* MoS2, two-dimensional structure: DFT-LDA electron effective mass 0.45 mₑ
* SrCaMn2Bi4 [P4mm, No. 99], under uniaxial strain of +2.4% in the [100] direction: GGA-PBE (remark: not the ground state) net magnetic moment μ 0.99 Bohr magnetons per atom
* TaNbMo2 [P2/m, No. 10], under uniaxial strain of +3.6% in the [100] direction: PET-MAD-S 1.6 (machine-learned potential) strain energy 8.150 meV atom⁻¹, stress along the uniaxial loading direction (positive for tension) 4.152 GPa
* InBP2 [P-4m2, No. 115]: GGA-PBE C33 192.3 GPa, C44 66.97 GPa, Poisson's ratio (Hill) 0.253, H_V (empirical estimate) 8.275 GPa, longitudinal sound velocity v_l (polycrystalline) 6.205 km s⁻¹, polycrystalline transverse sound velocity 3.566 km s⁻¹
* CdB2CSn [Ima2, No. 46], pressure: 9 GPa: GGA-PBE electronic density of states near the Fermi level (within about 0.2 eV) 0.329 states/eV per atom
* Cd2HgTe3 [I-4m2, No. 119], ε_biax = -2.4% in the (001) plane: PET-OMAD-S (machine-learned potential) lowest ω_opt(Γ) (< 0 if imaginary) 22.63 1/cm
* CdSe, sheet: optB88-vdW (remark: doubtful) electron affinity (EA) 4.99 eV
* GeMn2O4 [Fd-3m, No. 227]: GGA-PBE (remark: not the ground state) density 5.092 g/cc, average nearest-neighbor distance ⟨d_NN⟩ 1.925 Å, lattice parameter along the a axis 8.632 Å, average distance from the Mn site to its 6 nearest neighbors 2.186 Å; vs expt.: GeMn2O4 (δ, Sr2PbO4 type, Pbam): density 5.68 g/cm³ (X-ray density)
* SnGe2 [P-6m2, No. 187], ε_biax = +2% in the (0001) plane: GFN1-xTB (tight binding) V/N 27.7 A^3/atom
* HfVSe4 [Pc, No. 7], (001) plane strained biaxially by +1.5%, remaining dimensions unchanged: DFT-LDA calculated band-gap energy 0.00 eV
* Sr2HfTiO6 [Pmm2, No. 25], ε_biax = +3% in the (001) plane: GGA-PBEsol electron effective mass 1.13 mₑ
* cubic BaTiO3 [Pm-3m, No. 221], under uniaxial strain of +4.5% in the [001] direction: PET-MAD-S 1.6 (machine-learned potential) strain energy 17.26 meV atom⁻¹, stress along the uniaxial loading direction (positive for tension) 9.186 GPa
* CdSnTe3 [R3m, No. 160]: PET-OMat-S (machine-learned potential) V/N 30.8 A^3/atom
* WMoSe4 [Pmmn, No. 59], -4.5% strain along the [001] axis, no transverse cell relaxation: PET-OMAD-S+D3(BJ) (machine-learned potential) strain energy 26.25 meV atom⁻¹, stress along the uniaxial loading direction (positive for tension) -10.43 GPa
* Cu4In3AlO8 [P2/m, No. 10]: GGA-PBEsol calculated E_g^dir 0.583 eV
* VReS2Te2 [P-6m2, No. 187], ε_biax = -0.75% in the (0001) plane: PBE+D3(BJ) lattice parameter along the a axis 3.232 Å, lattice parameter c 12.28 Å, density 8.314 g/cc, average nearest-neighbor distance ⟨d_NN⟩ 2.530 Å, shortest bond length from Te to its first coordination sphere 2.702 Å, maximum distance from Te to its first-shell neighbors 2.702 Å
* Ge-III: PET-OMAD-S (machine-learned potential) V/N 20.2 A^3/atom; vs expt.: volume 20.45 Å³/atom (diffraction)
* GeZr2O6 [C222, No. 21]: vdW-DF-C09 V/N 22.0 A^3/atom
* Cd2SSe, two-dimensional structure: GGA-PBEsol (remark: doubtful) electron affinity (EA) 4.58 eV
* CsBrF [I4/mmm]: SevenNet-l3i5 (machine-learned potential) E_form -1.90 eV atom⁻¹
* Ga6NP5 [C222], -1.2% biaxial strain in the (001) plane: PW91 (remark: doubtful) electron effective mass 0.11 mₑ
* CrRu4NbN6 [P-3m1, No. 164]: PET-OMat-S (machine-learned potential) (remark: without LO-TO splitting) highest-frequency Γ mode without LO–TO splitting 584 1/cm
* Pb2SSe [R-3m, No. 166], under uniaxial strain of +1.5% in the [0001] direction: MACE-MPA-0 (machine-learned potential) strain energy 0.810 meV atom⁻¹, stress along the uniaxial loading direction (positive for tension) 0.609 GPa
* RuCuAl [I4mm, No. 107]: GGA-PBE electronic density of states near the Fermi level (within about 0.2 eV) 0.998 states/eV per atom, avg. Fermi velocity v_F 2.882 10⁵ m/s
* IrCoCu2Al4 [Cmm2, No. 35]: GGA-PBE electronic density of states near the Fermi level (within about 0.2 eV) 0.094 states/eV per atom
* CuPt-ordered InGaSb2: rSCAN (remark: doubtful: it includes the strain energy of another functional's geometry) E_form -0.21 eV atom⁻¹
* PbSi3CGe3 [Pmm2, No. 25]: DFT-LDA (remark: doubtful) electronic density of states near the Fermi level (within about 0.2 eV) 0.025 states/eV per atom
* B2 ZrRu, ε_biax = -2.4% in the (001) plane: r²SCAN V/N 16.8 A^3/atom; vs expt.: unstrained ZrRu (Pm-3m): volume 17.16 Å³/atom (diffraction)
* L12 NiPd3: GGA-PBEsol K_0 205 GPa
* NaAlSi [P4/nmm, No. 129], ε_biax = +2.25% in the (001) plane: GGA-PBEsol electronic density of states near the Fermi level (within about 0.2 eV) 0.140 states/eV per atom, strain energy 5.781 meV atom⁻¹, ⟨σ_∥⟩ (tension positive) 2.166 GPa
* Cd6S5Se [P3m1, No. 156], (10-10) plane strained biaxially by +1.6%, remaining dimensions unchanged: GLLB-SC electron effective mass 0.16 mₑ
* stishovite (SiO2): DFT-LDA calculated band-gap energy 5.67 eV; vs expt.: optical gap 8.75 eV (single crystal, 290 K, optical absorption threshold)